DFT results

CoRhSr2 [R3m], double counting: fixed, bands: pbesol, kelvin: 600 by PBEsol+DMFT at 600 K with a fixed double counting → magnetic ions' share of the states at the poorer edge of the gap by DMFT, taken as 0 if there is no gap or a wide band sets it 0.00 %
Ca7O12Ru2 [R32] by r2SCAN → bulk modulus 107 GPa
G-phase Al12Mn by r2SCAN → gain of a spin spiral over the lowest collinear order 0.0 meV per magnetic atom, share of a twist's cost that competing couplings take away 15 %, angle from collinear of the spiral's nearest spins that turn 0.00 °, twist of the spin spiral 0 ° per nm
AlAs2Y [Pnma] by r2SCAN+rVV10 → formation energy -0.96 eV per atom
CaIrO3-type CoF3Na by r2SCAN+U → largest atomic moment 2.63 μB, magnetisation 0.00 T, lead of parallel spins over the best other order -9 meV per magnetic atom [experiment: CoF3Na (Pnma): ordered moment = 2.89 μB (for Co, 4 K, powder neutron diffraction)]
thallium bismuth selenide [R-3m] by r2SCAN+rVV10 → volume 29.5 Å³ per atom
CuO5Y3 [C2/m] by r2SCAN → volume 15.6 Å³ per atom
Mg2NiSn [F-43m] by r2SCAN → formation energy -0.03 eV per atom